- S2 Se1 Tl2 in Imm2, #44: DFT (r2SCAN) (remark: without LO-TO splitting) highest phonon wavenumber at q = 0 (without LO–TO splitting) 349 cm⁻¹
- KPt2Se3 in R-3m: DFT (r2SCAN) atomic volume 26 Å3/atom
- cadmium metatitanate in Pna2_1, #33: r²SCAN, of the electrons alone, at long wavelengths n 2.479, birefringence δ 0.056
- As1 Ca3 Sb1 in R-3, #148: hybrid DFT (HSE06) theoretical smallest direct band-gap energy Eg,dir 1.91 eV
- titanyl fluoride in Cc, #9: hybrid DFT (HSE06) theoretical band gap Eg 4.8 eV [experimental value: TiOF2 (cubic, Pm-3m): band gap = 2.97 eV (powder, UV-Vis diffuse reflectance)]
- As2 Ba2 Cd1 in Cmc2_1, #36: DFT (r2SCAN) atomic volume 33 Å3/atom [experimental value: volume = 32.18 Å³/atom (150 K, diffraction)]
- Cu1 Ge1 O7 Tb3 in P6_3, #173: r²SCAN, for one domain at 0 K abs(d33) 79.6 pC/N
- caesium silver antimony bromide in P-3m1, #164: hybrid DFT (HSE06) theoretical smallest direct band-gap energy Eg,dir 3.38 eV
- Au1 Cs1 K3 Sb1 in Cmcm, #63: DFT (r2SCAN) ρ 4.10 g/cm3, cohesive energy of the solid 1.98 eV atom⁻¹
- Ba(H2O2)2(O2) in C2/c: DFT (r2SCAN) magnetization M 0.0 μ_B/atom
- RbAuI2 in C2/m: r²SCAN+rVV10 formation energy from the elements -0.8 eV atom⁻¹
- ThSiO4 in I41/amd: DFT (r2SCAN) ρ 6.65 g/cm3, signed distance to the hull of all other phases (positive above) -19 meV atom⁻¹, cohesive energy of the solid 7.29 eV atom⁻¹ [experimental value: density = 6.669 g/cm³ (thorite, 298 K)]